{"formula": "ordered Hf₀.₅Zr₀.₅SeTe₀.₇₅S₀.₂₅", "case": "freestanding sheet", "xc": "rSCAN", "computed smallest direct gap [eV]": 0.276}
{"formula": "monoclinic ordered Sc₀.₅Al₀.₅N", "sg": "C2/m", "case": "(010)-plane biaxial strain: -0.8%", "xc": "MACE-MPA-0+D3(BJ) (machine-learned potential)", "E_strain [meV/atom]": 2.020, "direction-averaged in-plane stress σip (positive for tension) [GPa]": -4.154}
{"formula": "tetragonal ordered Al₀.₂₅Sc₀.₅In₀.₂₅N", "sg": "I4/mmm", "xc": "DFT-PBE", "remark": "without LO-TO splitting", "maximum zone-center phonon frequency (no LO-TO splitting) [cm^-1]": 548}
{"formula": "orthorhombic GaAl₂As₃", "sg": "Imm2", "case": "P = 1.5 GPa", "xc": "PET-OMAD-S+D3(BJ) (machine-learned potential)", "volume per atom [A^3/atom]": 21.7}
{"formula": "tetragonal NaSr₂SiI", "sg": "P4mm", "xc": "PET-MAD-S 1.6 (machine-learned potential)", "E_f [eV/atom]": -0.72}
{"formula": "orthorhombic Fe₄PtPdNi₂", "sg": "Pmm2", "case": "(100)-plane biaxial strain: -3%", "xc": "DFT-PBEsol", "electronic density of states near the Fermi level (within about 0.2 eV) [states/eV per atom]": 0.822, "spin polarisation in the vicinity of the Fermi level [%]": -47.81, "largest on-site spin moment [μB]": 2.784, "E_strain [meV/atom]": 18.56, "direction-averaged in-plane stress σip (positive for tension) [GPa]": -8.277}
{"formula": "monoclinic HfSnS₄", "sg": "Pc", "xc": "MACE-MPA-0 (machine-learned potential)", "remark": "without LO-TO splitting", "maximum zone-center phonon frequency (no LO-TO splitting) [cm^-1]": 336}
{"formula": "rhombohedral NiAgAl₂", "sg": "R3̄m", "xc": "revTPSS", "remark": "doubtful", "electronic density of states near the Fermi level (within about 0.2 eV) [states/eV per atom]": 0.354}
{"formula": "monoclinic HfNbV₂O₈", "sg": "P2/m", "case": "(001)-plane biaxial strain: +4.5%", "xc": "DFT (LDA)", "maximum distance from Hf to its first-shell neighbors [Å]": 2.086, "εzz (z normal to the (001) plane) [%]": -5.883}
{"formula": "rhombohedral Na₇VO₆", "sg": "R3", "xc": "PBE+U", "largest on-site spin moment [μB]": 0.000}
{"formula": "BaAlSiH", "sg": "P3m1", "xc": "DFT (LDA)", "computed E_gap [eV]": 0.54}
{"formula": "orthorhombic InGaAlSb₃", "sg": "Imm2", "xc": "PET-OMat-S (machine-learned potential)", "volume per atom [A^3/atom]": 32.2}
{"formula": "D022 TaAl₃", "sg": "I4/mmm", "case": "uniaxial strain ∥ [110]: +1%", "xc": "EAM (force field)", "E_strain [meV/atom]": 0.671, "uniaxial normal stress (compression negative) [GPa]": 1.228}
{"formula": "trigonal ordered Zr₀.₅Ti₀.₅N", "sg": "P3̄m1", "case": "using the ZrMoN₂ cell parameters", "xc": "DFT-PBE", "electronic density of states near the Fermi level (within about 0.2 eV) [states/eV per atom]": 0.526, "mean carrier speed at the Fermi energy [10⁵ m/s]": 3.792}
{"formula": "orthorhombic HfNbTi₂O₈", "sg": "Cmm2", "xc": "DFT-PBE", "net magnetic moment μ [μ_B/atom]": 0.08}
{"formula": "tetragonal GeTiO₄", "sg": "P4̄2₁m", "case": "(001)-plane biaxial strain: +0.8%", "xc": "rigid-ion Morse (force field)", "E_strain [meV/atom]": 1.767, "direction-averaged in-plane stress σip (positive for tension) [GPa]": 3.491}
{"formula": "LaFeO3", "sg": "R-3c", "case": "at 3 GPa", "xc": "DFT-PBEsol", "volume per atom [A^3/atom]": 11.0, "experimental value": "LaFeO3 (Pnma) at ambient pressure: volume 12.10 Å³/atom (50 K, diffraction)"}
{"formula": "trigonal Al₃As₂Sb", "sg": "P3m1", "xc": "AM05", "computed E_gap [eV]": 0.58}
{"formula": "tetragonal ZrNbCN", "sg": "P4/mmm", "case": "uniaxial strain ∥ [001]: -1%", "xc": "CHGNet 0.3.0 (machine-learned potential)", "E_strain [meV/atom]": 0.869, "uniaxial normal stress (compression negative) [GPa]": -2.423}
{"formula": "trigonal HfNbAlC", "sg": "P3̄m1", "case": "uniaxial strain ∥ [0001]: +1.5%", "xc": "DFT-r2SCAN", "mean transverse normal strain [%]": -0.340}
{"formula": "trigonal V₂CN", "sg": "P3̄m1", "case": "uniaxial strain ∥ [0001]: +2%", "xc": "CHGNet 0.3.0 (machine-learned potential)", "volume per atom [A^3/atom]": 8.8}
{"formula": "WTe2", "case": "sheet", "xc": "r2SCAN+rVV10", "ionization energy [eV]": 4.90}
{"formula": "AlBN2", "sg": "Pmm2", "xc": "rev-vdW-DF2", "orientationally averaged effective hole mass (harmonic average) [m_e]": 1.683}
{"formula": "hexagonal LiCo₆P₄", "sg": "P6̄m2", "xc": "DFT-PBE", "electronic density of states near the Fermi level (within about 0.4 eV) [states/eV per atom]": 0.595}
{"formula": "rhombohedral ordered Na₀.₅Li₀.₅NbO₃", "sg": "R32", "xc": "SevenNet-0 (machine-learned potential)", "min. optical phonon freq. at Γ (imag. as negative) [cm^-1]": -200.2}
{"formula": "InGaAlN3", "sg": "P3m1", "xc": "DFT-PBE", "min. optical phonon freq. at Γ (imag. as negative) [cm^-1]": 92.60}
{"formula": "HfCo2PdSi4", "sg": "Pm", "xc": "DFT-PBEsol", "electronic density of states near the Fermi level (within about 0.2 eV) [states/eV per atom]": 0.448}
{"formula": "cubic Cs₂PtI₆", "sg": "Fm3̄m", "case": "(111)-plane biaxial strain: +2.4%", "xc": "r2SCAN+rVV10", "remark": "doubtful", "orientationally averaged effective hole mass (harmonic average) [m_e]": 0.893}
{"formula": "monoclinic WO₃", "sg": "P2₁/c", "xc": "DFT (LDA)", "remark": "doubtful", "electron effective mass m* [m_e]": 0.71}
{"formula": "In2GaAlN4", "sg": "Pm", "xc": "DFT-PBE", "E_f [eV/atom]": -0.35}
{"formula": "hexagonal WVS₂Te₂", "sg": "P6̄m2", "xc": "r2SCAN+rVV10", "net magnetic moment μ [μ_B/atom]": 0.17}
{"formula": "tetragonal Cd₇Pb", "sg": "P4/mmm", "xc": "PET-OMat-S (machine-learned potential)", "volume per atom [A^3/atom]": 24.4}